First-principles data

crystal, symmetry, observed, theory, remark, computed band gap [eV]
cubic stannous telluride, -, band gap 0.3 eV (NaCl type), HSE06, without spin-orbit coupling, 0.20
Ho2MgSn2, P4/mbm, -, r2SCAN+rVV10, 4f levels left out, 0.00
ZrSnO4, P2/c, -, r2SCANh, -, 5.12
hexagonal LiSnP, "P63mc, hexagonal", -, HSE06, -, 1.12
monoclinic Dy4MgS7, "C2/m, monoclinic", -, HSE06, 4f levels left out, 1.62
orthorhombic Na2Sr3Pt, "Cmmm, orthorhombic", -, r2SCAN, -, 0.00
AgZn2GaSe4, Cm, -, HSE06, -, 0.95
chalcopyrite lithium gallium ditelluride, -, band gap 2.41 eV, HSE06, -, 2.53
tetragonal NaBa2LaTi4O12, "I4/mmm, tetragonal", -, r2SCAN, -, 2.26
Li2MgTiO4, C2, -, DD-r2SCANH, -, 4.57
monoclinic Rb3LaF6, "P21/c, monoclinic", -, G0W0 with spin-orbit coupling, -, 10.15
BaPbCl2F2, P4mm, -, HSE06, -, 5.10